First-principles data

Crystal	Symmetry	System	Method	Remark	Result	experiment
MgMo₂O₈Pb	#82	-	PBEsol	-	hole effective mass mh* harmonically averaged over directions 1.741 m0	-
Hf₂PtTe₆	#148	-	LDA	-	DOS near EF (about ±0.2 eV) 0.336 states/eV per atom	-
PbMoF6	R-3	-	CHGNet 0.3.0 (machine-learned potential)	without LO-TO splitting	highest-frequency Γ mode without LO–TO splitting 527 1/cm	-
PbSeSnTe	#38	-	HISS	-	computed bandgap energy 0.38 eV	-
AlInN₃Sc	#156	-	r2SCAN	-	hole effective mass mh* harmonically averaged over directions 0.565 m0	-
BaO₆TeW	#143	-	r2SCAN	-	G_Hill 17.78 GPa; Young's modulus E in the Hill approximation 47.48 GPa; C11 101.7 GPa; C12 78.43 GPa; C13 29.29 GPa	-
CsAlAsH	P3m1	+0.8% biaxial strain in the (0001) plane	HSE06	-	strain perpendicular to the (0001) plane -0.587 %	-
AgAl	#51	-	PBEsol	-	atomic volume 16.1 Å³/atom	AgAl (R-3m): volume 17.18 Å³/atom (diffraction)
BaPtSi3	I4mm	-	r2SCAN	-	lattice parameter a 4.421 Å; cell length c 10.09 Å; calculated density 7.017 g/cm³; ⟨dNN⟩ 2.651 Å; shortest Pt–X distance (X in the first shell) 2.458 Å; maximum first-shell Pt–neighbour separation r_max 2.577 Å	a = 4.401, c = 10.013 Å (BaNiSn3 type)
CSbTi₆	#148	-	HISS	-	atomic volume 15.8 Å³/atom	-
Al₂N₅Sc₂Y	#160	-	r2SCAN	-	hole effective mass mh* harmonically averaged over directions 0.448 m0	-
CrB-type BNb	-	+3% (010) biaxial strain, out-of-plane dimension fixed	r2SCAN	-	DOS near EF (about ±0.2 eV) 0.233 states/eV per atom; average Fermi velocity 5.635 10⁵ m/s; strain energy 40.87 meV/atom; mean in-plane normal stress in the tension-positive convention 18.01 GPa	-